Calculated properties

[GGA-PBEsol] Ga4B2N3Sb3 in Cm (remark: doubtful): density of electronic states g(E) within roughly 0.4 eV on either side of the Fermi level = 0.266 states/eV per atom
[LDA] PtCu in P4mm, -4.5% uniaxial strain along [100]: c-axis lattice parameter = 10.92 Å, ρ = 16.73 g/cm3, mean nearest-neighbour (NN) spacing = 2.556 Å, d_min(Cu–first shell) = 2.463 Å, maximum first-shell bond length around copper = 2.710 Å, average transverse strain = 1.904 %; vs observed: unstrained PtCu (hongshiite, R-3m): density 15.63 g/cm³
[LAK] AlPdLi2 in F-43m: average volume per atom = 14 A^3/atom; vs observed: volume 13.72 Å³/atom (diffraction)
[r2SCAN+D3(BJ)-ATM] ZrSiC2 in P3m1, +1.6% (0001) biaxial strain: effective mass of electrons = 0.78 m₀
[LDA] MoWO6 in Pmm2, -3% (001) biaxial strain: E_strained − E_unstrained = 36.61 meV per atom, direction-averaged in-plane stress σip (positive for tension) = -13.71 GPa
[GGA-PBE] ScInN2 in P3m1: elastic stiffness constant C33 = 162.7 GPa, elastic stiffness constant C44 = 47.17 GPa, Hill-averaged Poisson ratio = 0.335, longitudinal wave velocity of the polycrystalline aggregate = 6.165 km/s, shear sound speed (polycrystalline) = 3.072 km/s, ΘD (elastic) = 413.4 K
[MACE-MPA-0 (machine-learned potential)] TiInCs2H6 in Fm-3m: ΔEf = -0.1 eV per atom
[AM05] Cr2S3 in R-3: calculated lowest direct band-gap energy E_dir = 0.210 eV; vs observed: band gap 0.98 eV (powder, UV-Vis absorption)
[GGA-PBEsol] TiSiO4 in P6_3, in the GeSiO4 lattice (remark: doubtful): calculated band gap = 4.3 eV
[r²SCAN] rock-salt BaS in Fm-3m: average volume per atom = 33 A^3/atom; vs observed: volume 32.58 Å³/atom (diffraction)
[GGA-PBEsol] CuNaH2O2 in C2 (remark: without LO-TO splitting): ω_max(Γ) = 3433 cm-1
[GGA-PBEsol] Zr2HfSe6 in P-3m1: average volume per atom = 23 A^3/atom